First-principles data

crystal & symmetry & system & experiment & theory & remark & result \\
\hline
TaVW2 & P2/m & on the lattice of TaNbW2 & - & PBEsol & - & λ$_e$-ph 0.522; average distance an electron travels between collisions at 300 K 6.766 nm \\
B2 MnPd & - & - & volume = 15.63 Å³/atom (diffraction) & rVV10 & not the ground state & volume per atom 15.4 Å³ per atom \\
Mo$_5$CuAl$_2$ & P$\bar{4}$m2, tetragonal & - & - & r2SCAN-L & - & calculated band gap 0.00 eV \\
TlGeGaF$_6$ & P3, trigonal & - & - & HSE06 & - & calculated direct band gap 5.783 eV \\
Sc$_2$GaN$_3$ & Immm, orthorhombic & fixed Sc$_2$AlN$_3$ cell & - & HSE06 & - & calculated band gap 1.93 eV \\
HfRuCoZn & F$\bar{4}$3m, cubic & - & - & PBEsol & - & lowest optical-branch frequency at the BZ center (negative for an imaginary mode) 167.9 cm-1; λ$_e$-ph 0.419; average distance an electron travels between collisions at 300 K 4.307 nm \\
Hf$_2$IrSi$_2$ & Immm, orthorhombic & - & - & PBEsol & - & volume per atom 16.0 Å³ per atom \\
ordered Cd$_{0.75}$Zn$_{0.25}$Se & P$\bar{4}$3m, cubic & - & - & PBEsol & without LO-TO splitting & highest Γ-point phonon frequency 195 cm-1 \\
Rh$_5$Ge$_3$ & Cmmm, orthorhombic & fixed Rh$_5$Sn$_3$ cell & - & PBEsol & - & electronic density of states near the Fermi level (within about 0.2 eV) 0.511 states/eV per atom \\
YSeH & P6$_3$/mmc, hexagonal & - & - & LDA & - & volume per atom 15.7 Å³ per atom \\
LaPtSb & F$\bar{4}$3m, cubic & - & - & PBEsol & - & heat of formation -1.15 eV per atom \\
CaAuC2 (calcium gold carbide) & Amm2, No. 38 & - & - & PBEsol & - & volume per atom 14.5 Å³ per atom \\
ordered HgS$_{0.8}$Te$_{0.2}$ & I$\bar{4}$m2, tetragonal & - & - & PBEsol & - & volume per atom 27.0 Å³ per atom \\
ZrTiPbO$_2$ & Cmcm, orthorhombic & - & - & SevenNet-l3i5 (machine-learned potential) & doubtful: it relaxed to a cell whose proportions differ from the given one's by over 8%; without LO-TO splitting & highest Γ-point phonon frequency 498 cm-1 \\
K$_3$Na$_3$Sb$_2$AsH$_3$ & R3, rhombohedral & - & - & PET-OMAD-S (machine-learned potential) & - & bulk modulus B 15 GPa \\
monoclinic NO$_2$ & - & under 2 GPa pressure & NO2 (Im-3) at ambient pressure: highest zone-centre phonon = 1724 cm⁻¹ (Raman) & r2SCAN+D3(BJ) & without LO-TO splitting & highest Γ-point phonon frequency 1805 cm-1 \\
SrSnS$_2$ & R$\bar{3}$m, rhombohedral & - & - & PET-OMat-S (machine-learned potential) & - & lowest optical-branch frequency at the BZ center (negative for an imaginary mode) 39.45 cm-1 \\
TiV$_2$Ru & F$\bar{4}$3m, cubic & under 3 GPa pressure & - & HSE06 & - & calculated band gap 0.00 eV \\
W$_2$Nb & Cmcm, orthorhombic & ε$_{biax}$ = -2.4% in the (100) plane & - & r2SCAN & - & lowest optical-branch frequency at the BZ center (negative for an imaginary mode) 123.1 cm-1 \\
TaAu$_2$Al & P6$_3$/mmc, hexagonal & - & - & HSEsol & - & calculated band gap 0.00 eV \\
TaNbP2 & Pmm2 & +1.5% biaxial strain in the (010) plane & - & r2SCAN & - & a-axis lattice constant 3.381 angstrom; cell length b 3.292 angstrom; c-axis lattice parameter 11.60 angstrom; mass per unit volume 8.637 g/cc; average nearest-neighbor distance ⟨d$_{NN}$⟩ 2.547 angstrom; distance from tantalum to the closest atom in its first coordination shell 2.537 angstrom \\
Cd$_2$MgSe$_2$Te & Immm, orthorhombic & fixed Pb$_2$MgSe$_2$Te cell & - & SevenNet-0 (machine-learned potential) & - & lowest optical-branch frequency at the BZ center (negative for an imaginary mode) -82.44 cm-1 \\
MnFeInGa & Pmmm, orthorhombic & ε$_{biax}$ = -2% in the (010) plane & - & optB88-vdW & - & electronic density of states near the Fermi level (within about 0.2 eV) 0.695 states/eV per atom; ⟨v$_F$⟩ 3.569 10⁵ m/s; electron spin polarization in an energy window around E$_F$ -44.89 %; maximum local spin moment 2.766 Bohr magnetons; ΔE vs. the undeformed cell 8.939 meV atom⁻¹; mean in-plane stress (negative in compression) -4.961 GPa \\
NiAs-type PtSn & P6$_3$/mmc, hexagonal & ε$_{biax}$ = -0.8% in the (11$\bar{2}$0) plane & - & LDA & - & electronic density of states near the Fermi level (within about 0.2 eV) 0.372 states/eV per atom; ⟨v$_F$⟩ 9.653 10⁵ m/s \\